First-principles data

rev-vdW-DF2 run on Nb₄C₃ (space group I4/mmm, #139), in the W₄C₃ lattice finished: mean density of states in a window of roughly ±0.2 eV centred on E_F = 0.402 states/eV per atom
MS-PBEl run on Ba₄AsTe₂I (space group I4/mmm, #139) finished: cell volume per atom = 44.1 Å³ per atom
LDA run on BiGaO₂S (space group P4mm, #99) finished: cell volume per atom = 15.8 Å³ per atom
PET-OMAD-S+D3(BJ) (machine-learned potential) run on LiSbTe₂ (space group R3̄m, #166) finished: stiffness matrix element C44 = 30.84 GPa, VRH Poisson's ratio = 0.275, aggregate compressional wave velocity V_P = 3.395 km/s, speed of sound (shear waves, polycrystal) = 1.892 km/s, θ_D from elastic constants = 212.7 K
GGA-PBEsol run on ordered CuGa₀.₅Al₀.₅SSe (space group C2, #5) finished: enthalpy of formation = -0.62 eV atom⁻¹
GGA-PBEsol run on Zr₆GaSb (space group Pm3̄, #200) (remark: without LO-TO splitting) finished: highest optical phonon frequency at Γ = 238 1/cm
PET-MAD-S 1.6 (machine-learned potential) run on NaLiSe (space group P4₂/mmc, #131) finished: enthalpy of formation = -1.29 eV atom⁻¹
PET-OMat-S (machine-learned potential) run on Ti₂ZrC₃ (space group Immm, #71) finished: cell volume per atom = 11.2 Å³ per atom
PET-MAD-S 1.6 (machine-learned potential) run on Cs₂CaI₄ (space group I4/mmm, #139), (001)-plane biaxial strain: +1.6% finished: strain energy = 2.189 meV atom⁻¹, mean in-plane stress (negative in compression) = 0.406 GPa
PBE0 run on Ba₂CrSbO₆ (space group Fm3̄m, #225), +1.5% (111) biaxial strain, out-of-plane dimension fixed (remark: without LO-TO splitting) finished: highest optical phonon frequency at Γ = 731 1/cm
GGA-PBEsol run on Sc2GaAl2N5 (space group R3m) finished: cell volume per atom = 9.7 Å³ per atom
GGA-PBEsol run on K₄PdPtS₄ (space group Cm, #8) finished: cell volume per atom = 24.3 Å³ per atom
GGA-PBEsol run on YGaF₆ (space group R3̄, #148), in the InGaF₆ lattice finished: static relative permittivity = 7.5
MACE-MPA-0 (machine-learned potential) run on Ca4LaB3O10 (space group Cm) finished: cell volume per atom = 13.3 Å³ per atom; vs measured: volume = 13.01 Å³/atom (diffraction)
LDA run on Heusler ScCu2In (space group Fm-3m), -1% biaxial strain in the (001) plane finished: calculated VBM–CBM gap = 0.00 eV
r²SCAN run on Pb₇Sn₃ (space group C2/m, #12), (001)-plane biaxial strain: +1% finished: mean density of states in a window of roughly ±0.2 eV centred on E_F = 0.481 states/eV per atom, strain energy = 1.345 meV atom⁻¹, mean in-plane stress (negative in compression) = 0.744 GPa
r²SCAN run on rhombohedral Ni₃Se₂ finished: mean density of states in a window of roughly ±0.2 eV centred on E_F = 0.419 states/eV per atom, free-carrier plasma energy averaged over all directions = 3.293 eV, intraband plasma frequency ω_p (E ∥ ab) = 3.295 eV, c-axis Drude plasma frequency = 3.289 eV, direction-averaged resistivity scaling figure of merit (ρ_0λ) = 18.14 10⁻¹⁶ Ω m², ρ_0λ within the basal plane = 18.08 10⁻¹⁶ Ω m²
GGA-PBEsol run on Sc₂RuAgC (space group P4/mmm, #123) finished: mean density of states in a window of roughly ±0.2 eV centred on E_F = 0.611 states/eV per atom, Hill shear modulus = 71.75 GPa, polycrystalline Young's modulus (Hill) = 184.1 GPa, stiffness matrix element C11 = 252.2 GPa, stiffness matrix element C12 = 29.98 GPa, stiffness matrix element C13 = 83.92 GPa
r²SCAN run on LaRu2In2B (space group P4/mmm) finished: enthalpy of formation = -0.45 eV atom⁻¹
r²SCAN run on VFeRhPt (space group Pmmm), -0.5% uniaxial strain along [001] (remark: doubtful; without LO-TO splitting) finished: highest optical phonon frequency at Γ = 222 1/cm
MS-B86bl run on AlN (space group F-43m), +3% uniaxial strain along [001] finished: cell volume per atom = 10.7 Å³ per atom; vs measured: unstrained AlN (P63mc): volume = 10.43 Å³/atom (diffraction)
r²SCAN+D3(BJ)-ATM run on KRb₂Cu₃As₂ (space group R3̄m, #166) finished: conduction-band effective mass = 0.44 mₑ
r²SCAN run on HfO2 (space group P42/nmc), +3% biaxial strain in the (110) plane finished: cell length a = 3.594 angstrom, cell length c = 5.329 angstrom, density = 10.17 g/cm^3, mean NN distance = 2.050 angstrom, shortest Hf–neighbor distance in the first coordination shell = 2.050 angstrom, longest Hf–X distance (X = first-shell neighbor) = 2.458 angstrom; vs measured: unstrained HfO2 (tetragonal, P42/nmc): density = 10010 kg/m³, or 10.01 g/cm³
GGA-PBEsol run on SrNiAlGe₂ (space group I4mm, #107) finished: bulk modulus = 80 GPa